Simulation summary

Within HISS, HfZrCo2Pt2Zn2 (P-4m2) (in the HfZrCo2Ni2Zn2 lattice) is found to have a calculated E_g of 0.0 eV.
Within r2SCAN+D3(BJ), In3Al3Sb2As4 (P3m1) is found to have a calculated E_g of 0.5 eV.
Pt8Li (I4/mmm) (in the Pt8Cu lattice) was studied in HISS, where its calculated E_g equals 0.0 eV.
SnGe3Se3Te (Amm2) was studied in TASK, where its calculated E_g equals 0.6 eV.
Fe4STe3 (P4mm) (+1.5% biaxial strain in the (001) plane) was studied in HSE06, where its calculated E_g equals 0.0 eV.
Within LDA, CdSe (R-3m) is found to have a calculated E_g of 0.5 eV. When CdSe (wurtzite, P63mc) is measured, the band gap is 1.75 eV (300 K).
Within HSE06+D3, C5H3BrN2O2 (P1) (at 4 gigapascals) is found to have a calculated E_g of 3.0 eV.
Within PBEsol, SrNiSn2Ge (I4mm) is found to have a calculated E_g of 0.0 eV.
Zn3NbAu4 (P4/mmm) was studied in mTASK, where its calculated E_g equals 0.0 eV.
Pd7Al (I4/mmm) was studied in HSE06, where its calculated E_g equals 0.0 eV.
Within r2SCAN, RhNiAgIn3 (Amm2) (-1% isotropic strain within the (001) plane) is found to have a calculated E_g of 0.0 eV.
TaP (Cmcm) was studied in HSE06, where its calculated E_g equals 0.0 eV. As measured, TaP (I41md) has a band gap of 0 eV (metallic, no gap).
C4H20Cl6Ir2O6 (P-1) was studied in HSE12, where its calculated E_g equals 4.2 eV.
Within HSE06, PdS6Br2 (P-1) (under uniaxial strain of -1% in the [001] direction) is found to have a calculated E_g of 2.0 eV.
Within HSE06+D3, C10H8N6 (P21/c) (+3.38% shear strain between [100] and [010]) is found to have a calculated E_g of 4.0 eV.
Within HSEsol, SnTaSTe3 (P3m1) is found to have a calculated E_g of 0.0 eV.
Ti3AuIn2 (P4/mmm) (+1.5% biaxial strain in the (001) plane) was studied in PBEsol, where its calculated E_g equals 0.0 eV.
Within LDA, C6H6S6 (P21/c) is found to have a calculated E_g of 2.2 eV.
Within optPBE-vdW, W3Se4STe (Cm) is found to have a calculated E_g of 1.0 eV.
UAsS (P4/nmm) was studied in HSE06, where its calculated E_g equals 0.0 eV. In experiments on UAsS (P4/nmm), the band gap is 0 eV (a metal, no gap).
C8H6N2O2Te4 (P-1) (-2% isotropic strain within the (010) plane) was studied in HSEsol, where its calculated E_g equals 0.0 eV.
orthorhombic perovskite BaTiO3 (sheared by +4.5% between the [010] and [100] axes) was studied in vdW-DF-C09, where its calculated E_g equals 1.9 eV. Measurements on unstrained BaTiO3 (tetragonal, P4mm) find a band gap of 3.2 eV (approximate).
ordered InTe0.25S0.75 (C2/m) (Cm-type order, 0% pairs of dissimilar atoms) was studied in HSE06, where its calculated E_g equals 1.5 eV.
Within rVV10, CCl3F (Pnma) (at 6 GPa) is found to have a calculated E_g of 4.5 eV.